Simulation summary

monoclinic GeSn2N4 (P2_1/m, monoclinic) (+1% uniaxial strain along [001]) was studied in HSE06@PBE, where its computed band gap equals 1.78 eV.
Experiment gives unstrained LaAlO3 (R-3c) a band gap of 5.6 eV (single crystal, optical measurement). cubic perovskite lanthanum aluminate (+1.12% shear strain between [001] and [110]) was studied in DFT-r2SCAN, where its computed band gap equals 3.95 eV.
As measured, unstrained Cr2N (P-31m) has a band gap of 0 eV (metallic, no gap). hexagonal dichromium nitride (-0.75% biaxial strain in the (0001) plane) was studied in DFT-PBEsol, where its computed band gap equals 0.00 eV.
GeSi2O6 (C2) was studied in DFT-PBEsol, where its computed band gap equals 4.74 eV.
orthorhombic Cu5NiSn2 (Pmm2, orthorhombic) (+1.6% uniaxial strain along [010], other dimensions held) was studied in DFT-r2SCAN, where its computed band gap equals 0.00 eV.
trigonal GaAl2P3 (P3m1, trigonal) was studied in GW (G0W0@PBE), where its computed band gap equals 2.22 eV.
Experiment gives MgGeO3 (Pbca) an optical gap of 5.68 eV (polycrystal, 295 K, diffuse reflectance). magnesium metagermanate ilmenite was studied in optB88-vdW, where its computed band gap equals 3.27 eV.
trigonal ScGe2SbTe5 (P3m1, trigonal) was studied in DFT-HSE06, where its computed band gap equals 0.65 eV.
Experimentally, unstrained AlN (wurtzite, P63mc) has a band gap of 6.2 eV (298 K). wurtzite AlN (P63mc) (-2.4% biaxial strain in the (10-10) plane) was studied in GW (G0W0@PBE), where its computed band gap equals 5.81 eV.
Rb2PbO3 (Cmc21) (-1% biaxial strain in the (001) plane) was studied in HSE06@PBE, where its computed band gap equals 2.66 eV.
trigonal Tl2LiFeF6 (P-3m1, trigonal) was studied in HSEsol, where its computed band gap equals 4.31 eV.
When KCl (Fm-3m) at ambient pressure is measured, the band gap is 8.7 eV. rock-salt potassium chloride (Fm-3m, cubic) (at 2 GPa) was studied in GLLB-SC, where its computed band gap equals 10.09 eV.